Simulation summary

crystal; space group; system; experiment; method; remark; result
ZrSc₄N₂; Cmc2₁; -; -; DFT-r2SCAN; -; volume 17.0 Å³ per atom
Rb₃OI; Pm-3m; -; -; DFT-r2SCAN; -; "density 3.82 g/cm³; energy above competing phases 11 meV/atom; cohesive energy 2.63 eV/atom"
Y₂GeTe₄; P4/mmm; -; -; r²SCAN+rVV10; -; "density 5.54 g/cm³; energy above competing phases 179 meV/atom; cohesive energy 4.30 eV/atom; states at Fermi level 0.21 per eV per atom"
Mn₃YB₂; P6/mmm; (30-31) face; -; DFT-r2SCAN; -; work function 3.67 eV
RuMnNiLiO₆; R3; -; -; r²SCAN+U; -; "largest atomic moment 2.60 μB; magnetisation 0.48 T; lead of parallel spins over the best other order -105 meV per magnetic atom"
TiPd3Si3; Immm; -; -; DFT-r2SCAN; -; "density 7.32 g/cm³; energy above competing phases 74 meV/atom; cohesive energy 5.02 eV/atom; states at Fermi level 0.29 per eV per atom"
layered hexagonal AlN; P6₃/mmc; -; AlN (F-43m): smallest direct gap 5.93 eV (film, spectroscopic ellipsometry); DFT-HSE06; -; computed least direct gap 4.74 eV
In₃Sc₃N₂O₂F₂₀; P1; -; -; DD-RSH-CAM with spin-orbit coupling; -; computed excess of the least direct gap over the band gap by DD-RSH-CAM 0.06 eV
V5Si3; P63/mcm; -; density 5.27 g/cm³ (hexagonal, Mn5Si3 type, phase marked (C) in the table); DFT-PBEsol; -; "density 5.47 g/cm³; energy above competing phases 58 meV/atom; states at Fermi level 0.96 per eV per atom"
tetragonal VPbO₃; -; -; -; DFT-r2SCAN; -; "largest atomic moment 0.69 μB; magnetisation 0.00 T; lead of parallel spins over the best other order -19 meV per magnetic atom"
HoCCl₆; P-1; -; -; r²SCAN+rVV10; -; volume 24.2 Å³ per atom
TcAs4; Cc; (001) surface; -; DFT-r2SCAN; may be polar; surface energy 0.73 J/m²
BeCN2; Pc; (100) surface; -; DFT-r2SCAN; -; surface energy 0.62 J/m²
TaCsS₄; Cm; -; -; DFT-HSE06; -; computed band gap 2.12 eV
Mo₂TaO₆; P-42₁m; -; -; r²SCAN+U; not an altermagnet; "spin polarisation of a current along its best direction 0.00 %; largest altermagnetic splitting 0.00 eV; mean altermagnetic splitting 0.000 eV"
GaMn₄Ge; P2/m; (110) face; -; DFT-r2SCAN; -; surface energy 1.10 J/m²
SrRu2O6; P-31m; -; band gap 0.4 eV (single crystal, 10 K, Ru L3 RIXS); DFT-HSE06; -; "computed least direct gap 2.49 eV; density 5.20 g/cm³"
Be₄Rh₃Fe₂Si; P4/mmm; -; -; DFT-r2SCAN; -; bulk modulus 187 GPa
GaCu₅O₃S; Pc; spin-paired calculation; -; r²SCAN+rVV10; -; "density 6.21 g/cm³; cohesive energy 4.30 eV/atom"
TiF4; P-421m; -; -; r²SCAN+rVV10; -; net moment 0.00 μB per atom
MoSi₃; Pmma; -; -; DFT-r2SCAN; -; energy of formation -0.19 eV per atom
calcite-type ScBO₃; -; -; volume 9.93 Å³/atom (diffraction); DFT-r2SCAN; -; volume 10.0 Å³ per atom
Mn₃CrTiZr; P6₃mc; (0001) face; -; DFT-r2SCAN; -; surface energy 2.32 J/m²
PdCuAgO₂; C2/m; -; -; DFT-r2SCAN; -; "density 7.99 g/cm³; energy above competing phases 61 meV/atom; cohesive energy 3.82 eV/atom; states at Fermi level 0.17 per eV per atom"
WNa₂S₄; Fd-3m; (111) face; -; DFT-r2SCAN; -; surface energy 0.29 J/m²
AlRuNaH₆; F-43m; -; -; DFT-r2SCAN; -; energy of formation -0.06 eV per atom
Cu₃O₂F₂; P2₁/c; -; -; r²SCAN+U+rVV10; not an altermagnet; "spin polarisation of a current along its best direction 0.00 %; largest altermagnetic splitting 0.00 eV; mean altermagnetic splitting 0.000 eV"
ZrSi2S6; P21/c; -; -; r²SCAN+rVV10; -; volume 23.3 Å³ per atom
CaSiN₂; I-42d; -; -; DFT-HSE06; with a line 99% as strong at 911 cm⁻¹; strongest infrared line in HSE06 701 cm⁻¹
Mn₂Nb; I4/mmm; double counting: fixed, bands: r2scan, kelvin: 600; -; r²SCAN+DMFT at 600 K with a fixed double counting, paramagnetic; -; "paramagnet's gap by DMFT 0.0 eV; largest instantaneous local moment along one axis by DMFT 2.59 μB"
BeLu₂O₄; Fddd; -; -; DFT-HSE06; -; computed band gap 5.07 eV
FeLiO₂; P4₁2₁2; -; -; r²SCAN+U; -; volume 11.5 Å³ per atom